Calculated properties

With HSE06@PBE, we obtain for CsRbPtCl6 in F-43m (at 4 GPa) a calculated min. direct gap of 2.919 eV. With PBE+U, we obtain for La8Fe4O17 in C2 a net spin moment of 0.07 μB per atom. With DFT (PBEsol), we obtain for Ge2STe in Cm (-1% (001) biaxial strain) a calculated min. direct gap of 0.308 eV. Calculations on Ge5C7 in P3m1 (-3% (0001) biaxial strain) with GFN1-xTB (tight binding) yield a D(E) averaged from about 0.4 eV below to about 0.4 eV above EF of 0.184 states/eV per atom, a strain energy of 28.46 meV atom⁻¹ and an average in-plane stress (σxx + σyy)/2 (tensile > 0) of -14.05 GPa. Calculations on YIn4N5 in C2/m with DFT (r2SCAN) yield a harmonic mean of the directional hole effective masses of 0.510 m0. With DFT (PBEsol), we obtain for PtAgCu4 in Cm a calculated VBM–CBM gap of 0.00 eV. Calculations on Sn2S3Se in Pm with hybrid DFT (HSE06) yield a calculated min. direct gap of 1.839 eV. Calculations on ScInN2 in R-3m with DFT (PBE) yield a harmonic mean of the directional hole effective masses of 0.424 m0. As measured, unstrained Si3N4 (P63/m) has a volume of 10.39 Å³/atom (200 K, diffraction). Calculations on β-Si3N4 (-1.6% (10-10) biaxial strain) with RPBE yield an average volume per atom of 10.6 A^3/atom. Calculations on Mo3SnS5Se3 in P3m1 with PET-OMAD-S+D3(BJ) (machine-learned potential) yield an average volume per atom of 18.1 A^3/atom. With DFT (PBE), we obtain for a sheet of InGa5Te5Se (remark: doubtful) a conduction band minimum below the vacuum level of 3.99 eV. Calculations on CdZnTe2 in Pmn21 with DFT (PBE) yield a minimum optical phonon frequency ω_min at the Γ point (imaginary modes negative) of 30.36 1/cm. Calculations on GeFCl in P4/nmm with GLLB-SC yield a harmonic mean of the directional hole effective masses of 0.868 m0. Calculations on a two-dimensional (2D) nanosheet of GaTe with HSE06@PBE yield a calculated min. direct gap of 2.288 eV. With r²SCAN+rVV10, we obtain for In4P3As in P3m1 an electron band mass of 0.06 m0. With DFT (PBEsol), we obtain for NaAuSe in P63/mmc a formation energy per atom of -0.52 eV/atom. With DFT (r2SCAN), we obtain for Zr2AlC MAX phase an average volume per atom of 17.4 A^3/atom. Calculations on R8 Si in R-3 (+2% biaxial strain in the (0001) plane, other dimensions held) with DFT (PBEsol) yield a minimum optical phonon frequency ω_min at the Γ point (imaginary modes negative) of 127.8 1/cm. With DFT (PBE), we obtain for rutile TiO2 (uniaxially strained by -1.6% along [001]) (remark: doubtful) a minimum optical phonon frequency ω_min at the Γ point (imaginary modes negative) of -25.33 1/cm. Calculations on MoOS in F-43m (+5.4% shear deformation between [001] and [110]) with PBE0@PBE yield a net spin moment of 0.67 μB per atom. With DFT (PBE), we obtain for Ge3Si in P-4m2 (uniaxially strained by -0.75% along [100]) a minimum optical phonon frequency ω_min at the Γ point (imaginary modes negative) of 85.45 1/cm. Experiment gives Mn4Nb2O9 (P-3c1) an ordered moment of 5 μB (ordered corundum, for Mn). With PBE+U, we obtain for Mn4Nb2O9 in P-3c1 a largest atomic spin magnetic moment of 4.590 μ_B. With PET-OMat-S (machine-learned potential), we obtain for GaAlSbBi in P3m1 (+0.75% biaxial strain in the (0001) plane) a strain energy of 1.022 meV atom⁻¹ and an average in-plane stress (σxx + σyy)/2 (tensile > 0) of 0.676 GPa. Calculations on Ge2Sc2Te5 in P-3m1 (uniaxially strained by +1% along [1-100]) with rVV10 yield a harmonic mean of the directional hole effective masses of 0.741 m0, a strain energy of 0.574 meV atom⁻¹ and a uniaxial stress (tension positive) of 0.620 GPa. When CsH (Fm-3m) is measured, the band gap is 4.4 eV (at zero pressure). Calculations on B2 CsH with hybrid DFT (HSE06) yield a calculated min. direct gap of 3.711 eV. With DFT (PBE), we obtain for SrSnS3 in Amm2 (at 3 GPa) an average volume per atom of 24.2 A^3/atom. With DFT (PBEsol), we obtain for Ti3SeS2 in Cm (uniaxially strained by +1.6% along [100]) an average volume per atom of 15.2 A^3/atom. Calculations on Sr2NdIn in Fm-3m with DFT (PBE) yield a formation energy per atom of -0.04 eV/atom. With DFT (LDA), we obtain for vacancy-ordered double perovskite Cs2TeCl6 a harmonic mean of the directional hole effective masses of 2.554 m0. When WN (P-6m2) is measured, the volume is 10.23 Å³/atom (diffraction). Calculations on WC-type WN with MS2 yield an average volume per atom of 10.1 A^3/atom. With DFT (PBEsol), we obtain for a two-dimensional (2D) nanosheet of W2SSe3 (isotropic in-plane strain of +0.5%) a strain energy of 0.705 meV atom⁻¹ and a mean in-plane 2D stress (positive = tensile) of 0.779 N/m. Calculations on BaV3O7 in Pmmn with DFT (r2SCAN) yield a largest atomic spin magnetic moment of 1.040 μ_B.